DFT results

Task: estimate the r2SCAN result for CaKCsSi4 in P2_1/m, no. 11.
Answer: average volume per atom 29.9 Å^3/atom

Task: estimate the r2SCANh result for Zn2Si2AsP3 in C2, no. 5.
Answer: average volume per atom 19.5 Å^3/atom

When MgI2 (P-3m1) is measured, the volume is 34.18 Å³/atom (150 K, diffraction).
Task: estimate the r2SCAN+rVV10 result for MgI2 (magnesium iodide) in P6_3mc, no. 186.
Answer: average volume per atom 34.3 Å^3/atom

Experimentally, PbS (Fm-3m) has a volume of 26.15 Å³/atom (diffraction).
Q: What does r2SCAN give for PbS (lead sulfide) in R3m, no. 160?
A: The average volume per atom is 57.9 Å^3/atom.

In the lab, Te2Br (Pnma) shows a volume of 31.98 Å³/atom (diffraction).
Q: What does rev-vdW-DF2 give for Te2Br (ditellurium bromide) in I4/mmm, no. 139?
A: The average volume per atom is 40.7 Å^3/atom.

Q: What does r2SCAN give for MoCa2SrO6 in P-1, no. 2?
A: The average volume per atom is 14.5 Å^3/atom.

Measurements on H6Si2O (P212121) find a volume of 13.08 Å³/atom (diffraction).
Task: estimate the r2SCAN+D4 result for H6Si2O in P21.
Answer: average volume per atom 12.1 Å^3/atom

Q: What does r2SCAN give for CdCu3K2Se4 in P4_2/mcm, no. 132?
A: The average volume per atom is 23.0 Å^3/atom.

Task: estimate the HSE06 result for Mo2TaAgS6 in Cm, no. 8.
Answer: average volume per atom 19.9 Å^3/atom

Measurements on InDy2Ge2 (P4/mbm) find a volume of 22.20 Å³/atom (120 K, diffraction).
Task: estimate the r2SCAN result for InDy2Ge2 in P4/mbm, no. 127.
Answer: average volume per atom 22.5 Å^3/atom

Task: estimate the r2SCAN+rVV10 result for NbMnNi2Sb2 in P-4m2.
Answer: average volume per atom 17.5 Å^3/atom

Q: What does r2SCAN give for Mn7Al2 in P42/mnm?
A: The average volume per atom is 14.1 Å^3/atom.

Task: estimate the r2SCAN+rVV10 result for V2Be2TlCsO8 in P-3m1, no. 164.
Answer: average volume per atom 14.2 Å^3/atom

Q: What does r2SCAN+rVV10 give for MgBaSiS4 in Ama2, no. 40?
A: The average volume per atom is 25.3 Å^3/atom.

Q: What does r2SCAN give for Th3Pb2O8 in P4/mmm, no. 123?
A: The average volume per atom is 18.9 Å^3/atom.

Q: What does r2SCAN give for GaYbGe in P6_3/mmc, no. 194?
A: The average volume per atom is 21.0 Å^3/atom.

Task: estimate the r2SCAN+U result for Ni2HgO4 in I4_1/a, no. 88.
Answer: average volume per atom 11.2 Å^3/atom

Q: What does r2SCAN give for BeIrSr in Imma, no. 74?
A: The average volume per atom is 17.7 Å^3/atom.

Task: estimate the r2SCAN+D3 result for Na3Bi3O8 in Pm.
Answer: average volume per atom 13.9 Å^3/atom

Task: estimate the r2SCAN+U result for Os2NiO6 in R3, no. 146.
Answer: average volume per atom 11.0 Å^3/atom

Q: What does r2SCAN+rVV10 give for P8Cl in C2/m, no. 12?
A: The average volume per atom is 20.8 Å^3/atom.

Task: estimate the r2SCAN result for Li3MoO6 in Cmc2_1, no. 36.
Answer: average volume per atom 14.4 Å^3/atom

Task: estimate the PBEsol result for Be2Co3V in P-3m1, no. 164.
Answer: average volume per atom 9.5 Å^3/atom

Task: estimate the r2SCAN result for Mn2HfSi2 in I4/mmm, no. 139.
Answer: average volume per atom 14.2 Å^3/atom

In the lab, NbGa3 (I4/mmm) shows a volume of 15.65 Å³/atom (293 K, diffraction).
Task: estimate the r2SCAN result for NbGa3 in I4/mmm.
Answer: average volume per atom 15.7 Å^3/atom

Task: estimate the r2SCAN+U result for BeFe2O4 (beryllium ferrite) in Fd-3m, no. 227.
Answer: average volume per atom 9.4 Å^3/atom

Task: estimate the PBE result for SnTiO3 in Pnma, no. 62.
Answer: average volume per atom 14.0 Å^3/atom

As measured, Ag2Se (P212121) has a volume of 19.86 Å³/atom (290 K, diffraction).
Q: What does r2SCAN give for Ag2Se (silver selenide) in Cmcm, no. 63?
A: The average volume per atom is 22.9 Å^3/atom.

Experiment gives Cs2HgI4 (P21) a volume of 50.80 Å³/atom (diffraction).
Task: estimate the PBE result for Cs2HgI4 (cesium tetraiodomercurate) in P2_1/m, no. 11.
Answer: average volume per atom 54.1 Å^3/atom

Task: estimate the r2SCANh result for CdMgB2O5 in Pc, no. 7.
Answer: average volume per atom 10.2 Å^3/atom

As measured, Ni2SiO4 (Pnma) has a volume of 10.11 Å³/atom (diffraction).
Q: What does r2SCAN+U give for Ni2SiO4 in P-3?
A: The average volume per atom is 10.1 Å^3/atom.

Q: What does r2SCAN give for Ag3BCl6 in C2/m, no. 12?
A: The average volume per atom is 24.6 Å^3/atom.